DFT results

| formula | space group | case | functional | result | experimental value |
|---|---|---|---|---|---|
| ordered In0.75Al0.25As | Cm | -2% uniaxial strain along [100] | DFT-PBE | energy relative to the unstrained cell 3.118 meV/atom; uniaxial stress, positive in tension -1.714 GPa | - |
| hexagonal La2O2S | P-3m1 | +2.4% biaxial strain in the (11-20) plane | DFT-PBEsol | strain normal to the (11-20) plane -2.024 % | - |
| HfSiN2O | Cm | - | mBJ | calculated smallest direct gap 4.629 eV | - |
| cristobalite-type BPO4 | I-4 | +1.5% biaxial strain in the (001) plane | MACE-MPA-0+D3(BJ) (machine-learned potential) | volume 11 Å³/atom | unstrained BPO4 (I-4): volume 10.38 Å³/atom (diffraction) |